{"formula": "In4NP2As", "sg": "#160", "case": "at 6 GPa", "xc": "CHGNet 0.3.0 (machine-learned potential)", "remark": "doubtful: it relaxed to a cell whose proportions differ from the given one's by over 8%", "V/N [Å3/atom]": 21.9}
{"formula": "Al4PAs2Sb", "sg": "#25", "xc": "DFT-PBEsol", "V/N [Å3/atom]": 23.7}
{"formula": "In4NAs3", "sg": "#160", "case": "-1.6% biaxial strain in the (0001) plane", "xc": "PET-OMat-S (machine-learned potential)", "V/N [Å3/atom]": 25.5}
{"formula": "Sr2CrNbO6", "sg": "#12", "xc": "HSE12", "remark": "not the ground state", "V/N [Å3/atom]": 12.1}
{"formula": "Fe3Ge", "sg": "#225", "case": "+3% biaxial strain in the (110) plane", "xc": "DFT (r2SCAN)", "V/N [Å3/atom]": 12.2, "lab value": "unstrained Fe3Ge (P63/mmc): volume = 12.21 Å³/atom (diffraction)"}
{"formula": "GeSi3C3Sn", "sg": "#8", "case": "+1% biaxial strain in the (010) plane", "xc": "SevenNet-0 (machine-learned potential)", "V/N [Å3/atom]": 13.9}
{"formula": "Cs2MgZnSTe2", "sg": "#8", "xc": "PET-OMAD-S (machine-learned potential)", "V/N [Å3/atom]": 34.0}
{"formula": "HgAl2Se2Te2", "sg": "C2", "xc": "hybrid DFT (HSE06)", "V/N [Å3/atom]": 29.6}
{"formula": "TaMoPt4", "sg": "Pmmm", "xc": "DFT-PBEsol", "V/N [Å3/atom]": 15.2}
{"formula": "ordered Al0.5Ga0.5P", "sg": "#115", "case": "4 + 4 superlattice", "xc": "DFT (LDA)", "V/N [Å3/atom]": 20.1}
{"formula": "SrNiSeO6", "sg": "P312", "case": "at 2 GPa", "xc": "SG4", "V/N [Å3/atom]": 12.1}
{"formula": "Ca2SnO4", "sg": "I4/mmm", "xc": "PBEsol+U", "V/N [Å3/atom]": 13.7, "lab value": "Ca2SnO4 (Pbam): volume = 13.02 Å³/atom (diffraction)"}
{"formula": "Sc2ZrPdPt2", "sg": "#15", "xc": "DFT-PBEsol", "V/N [Å3/atom]": 18.3}
{"formula": "ordered MgS0.5Te0.5", "sg": "#156", "case": "+2.25% biaxial strain in the (0001) plane", "xc": "DFT-PBEsol", "V/N [Å3/atom]": 28.1}
{"formula": "Y6Ge3Se2S", "sg": "#12", "case": "+1.5% biaxial strain in the (001) plane", "xc": "hybrid DFT (HSE06)", "V/N [Å3/atom]": 25.0}
{"formula": "In3AlNAs3", "sg": "#8", "xc": "hybrid DFT (HSE06)", "V/N [Å3/atom]": 22.9}
{"formula": "Al4N3P", "sg": "#215", "xc": "DFT-PBEsol", "V/N [Å3/atom]": 12.6}
{"formula": "CsMgAgO2", "sg": "#67", "xc": "r²SCAN+D3(BJ)", "V/N [Å3/atom]": 18.9}
{"formula": "CaNi2B2", "sg": "#15", "xc": "MACE-MPA-0 (machine-learned potential)", "V/N [Å3/atom]": 12.2}
{"formula": "InGa2Sb3", "sg": "#119", "case": "at 1 GPa", "xc": "SCAN+rVV10", "V/N [Å3/atom]": 29.9}
{"formula": "In5Ga2As3Bi4", "sg": "R3m", "xc": "AM05", "V/N [Å3/atom]": 32.7}
{"formula": "Cd3HgSeS2Te", "sg": "#8", "xc": "DFT (LDA)", "V/N [Å3/atom]": 26.6}
{"formula": "CsAlSe3", "sg": "Cc", "case": "+1.6% biaxial strain in the (001) plane", "xc": "B3LYP", "V/N [Å3/atom]": 38.8}
{"formula": "Na2PtIBr5", "sg": "#1", "xc": "HSE06+D3(BJ)", "V/N [Å3/atom]": 27.6}
{"formula": "NaIBr2", "sg": "#166", "xc": "SevenNet-l3i5 (machine-learned potential)", "V/N [Å3/atom]": 37.9}
{"formula": "ScSbSe3", "sg": "P21/m", "xc": "PET-OMat-S (machine-learned potential)", "V/N [Å3/atom]": 28.4}
{"formula": "ZrPtIn5", "sg": "#123", "xc": "DFT (r2SCAN)", "V/N [Å3/atom]": 22.2}
{"formula": "CoPt", "sg": "#166", "xc": "DFT-PBEsol", "V/N [Å3/atom]": 13.1, "lab value": "CoPt (P4/mmm): volume = 13.34 Å³/atom (diffraction)"}
{"formula": "GdTeSe2O", "sg": "#129", "xc": "hybrid DFT (HSE06)", "V/N [Å3/atom]": 22.5}
{"formula": "InScB2N4", "sg": "#121", "xc": "DFT (r2SCAN)", "V/N [Å3/atom]": 9.7}
{"formula": "D019 Ni3In", "case": "+4.5% biaxial strain in the (11-20) plane", "xc": "HISS", "remark": "doubtful: the cell isn't fully relaxed", "V/N [Å3/atom]": 14.6}
{"formula": "Pb6S2Se3Te", "sg": "#10", "xc": "DFT-PBEsol", "V/N [Å3/atom]": 28.2}